DFT results

crystal  space group  functional  result  lab value
Ag2PtBr6  P-31m  r2SCAN+rVV10, averaged at 300 K  average effective mass of holes 0.81 mₑ  -
δ-CsSnI3  -  r2SCAN+rVV10, averaged at 300 K  average effective mass of holes 1.07 mₑ  -
NaSbSe2  C2/c  r2SCAN+rVV10, averaged at 300 K  average effective mass of holes 0.29 mₑ  -
PbCl2-type ThS2  Pnma  a calculation of effective masses (r2SCAN on HSE06's structure, without spin-orbit coupling)  average effective mass of holes 0.68 mₑ; conduction-band density of states effective mass 0.78 mₑ; m*_e along the lightest axis 0.65 mₑ; effective electron mass m_n* in the direction of largest mass 1.08 mₑ; CB to CB+1 separation ΔE at the CBM k-point 0.86 eV; m*_DOS of holes (r2SCAN) 0.72 mₑ  -
PdSBr2  P-1  a calculation of effective masses (r2SCAN on HSE06+D3's structure, without spin-orbit coupling)  average effective mass of holes 1.37 mₑ; conduction-band density of states effective mass 3.63 mₑ; m*_e along the lightest axis 0.51 mₑ; effective electron mass m_n* in the direction of largest mass 8.15 mₑ; CB to CB+1 separation ΔE at the CBM k-point 0.24 eV; hole density-of-states effective mass 2.94 mₑ  -
Rb4V2O7  P-3m1  r2SCAN, averaged at 300 K  average effective mass of holes 3.75 mₑ  -
tetragonal TlInSe2  I4/mcm  r2SCAN+rVV10, averaged at 300 K  average effective mass of holes 0.484 mₑ  -
KLaTiO4  P4/nmm  a calculation of effective masses (r2SCAN on HSE06's structure, without spin-orbit coupling)  average effective mass of holes 8.17 mₑ; conduction-band density of states effective mass 2.37 mₑ; m*_e along the lightest axis 0.60 mₑ; CB to CB+1 separation ΔE at the CBM k-point 0.00 eV; hole density-of-states effective mass 16.29 mₑ; smallest principal effective mass of holes 5.96 mₑ  -
YInTeSe  R3m  r2SCAN+rVV10, averaged at 300 K  average effective mass of holes 0.20 mₑ  -
Rb3Sb2Br9  P-3m1  r2SCAN+rVV10, averaged at 300 K  average effective mass of holes 0.85 mₑ  -
Tl2FeIF4  Amm2  r2SCAN, averaged at 300 K  average effective mass of holes 0.73 mₑ  -
NaAlSnS4  I-4  r2SCAN, averaged at 300 K  average effective mass of holes 1.31 mₑ  -
CaGe3Te4  R3m  r2SCAN+rVV10, averaged at 300 K  average effective mass of holes 0.51 mₑ  -
AlGeTe  R-3m  r2SCAN+rVV10, averaged at 300 K  average effective mass of holes 0.34 mₑ  -
Y6NiI10  P-1  r2SCAN+rVV10, averaged at 300 K  average effective mass of holes 1.89 mₑ  -
pseudocubic CdIn2Se4  -  a calculation of effective masses (r2SCAN on HSE06+D3's structure, without spin-orbit coupling)  average effective mass of holes 0.93 mₑ; conduction-band density of states effective mass 0.16 mₑ; m*_e along the lightest axis 0.16 mₑ; effective electron mass m_n* in the direction of largest mass 0.17 mₑ; CB to CB+1 separation ΔE at the CBM k-point 1.33 eV; hole density-of-states effective mass 3.60 mₑ  electron mass 0.15 m_e (α, 300 K, thermoelectric power)
In7Te10  R32  r2SCAN+rVV10, averaged at 300 K  average effective mass of holes 2.74 mₑ  -
GaSe  P-3m1  a calculation of effective masses (r2SCAN on HSE06+D3's structure, without spin-orbit coupling)  average effective mass of holes 0.31 mₑ; smallest principal effective mass of holes 0.13 mₑ; largest principal effective mass of holes 1.16 mₑ; hole density-of-states effective mass 0.53 mₑ; separation ΔE between the top valence band and the next lower band at the hole band edge 1.59 eV; closest approach in energy of the top valence band to the next lower band around the VBM 1.49 eV  GaSe (phase not stated): hole mass 0.5 m_e (density-of-states, approximate value, p-type, Hall constant)
ReAlSi  Ibam  r2SCAN, averaged at 300 K  average effective mass of holes 0.33 mₑ  -
ordered Ta0.5Nb0.5O2Br  P21/m  r2SCAN+rVV10, averaged at 300 K  average effective mass of holes 1.94 mₑ  -
WMo2Se4S2  P3m1  r2SCAN+D4, averaged at 300 K  average effective mass of holes 1.26 mₑ  -
GeSi  P63mc  r2SCAN+rVV10, averaged at 300 K  average effective mass of holes 0.41 mₑ  -
KAu2Bi  P4/nmm  r2SCAN+rVV10, averaged at 300 K  average effective mass of holes 0.99 mₑ  -
YP12I3  P-1  r2SCAN+rVV10, averaged at 300 K  average effective mass of holes 0.32 mₑ  -
Li2MnBr4  I-4  r2SCAN+U, averaged at 300 K  average effective mass of holes 2.29 mₑ  -
SrPbO3  R-3  a calculation of effective masses (r2SCAN on HSE06's structure, without spin-orbit coupling)  average effective mass of holes 4.22 mₑ; conduction-band density of states effective mass 0.39 mₑ; m*_e along the lightest axis 0.37 mₑ; effective electron mass m_n* in the direction of largest mass 0.49 mₑ; CB to CB+1 separation ΔE at the CBM k-point 2.71 eV; hole density-of-states effective mass 15.64 mₑ  -
CaHgO2  R-3m  r2SCAN, averaged at 300 K  average effective mass of holes 1.54 mₑ  -
wurtzite ZnS  P63mc  r2SCAN, averaged at 300 K  average effective mass of holes 1.13 mₑ  hole mass 1.4 m_e (along c, top)
BiSI  Pmmn  a calculation of effective masses (r2SCAN on HSE06+D3's structure, without spin-orbit coupling)  average effective mass of holes 0.53 mₑ; conduction-band density of states effective mass 0.95 mₑ; m*_e along the lightest axis 0.07 mₑ; effective electron mass m_n* in the direction of largest mass 2.79 mₑ; CB to CB+1 separation ΔE at the CBM k-point 0.00 eV; hole density-of-states effective mass 1.82 mₑ  -
NbS2ICl  Cm  r2SCAN+rVV10, averaged at 300 K  average effective mass of holes 0.58 mₑ  -
Be2SiS4  I-4  r2SCAN, averaged at 300 K  average effective mass of holes 1.11 mₑ  -
K2CrAs  Cmcm  r2SCAN+rVV10, averaged at 300 K  average effective mass of holes 2.49 mₑ  -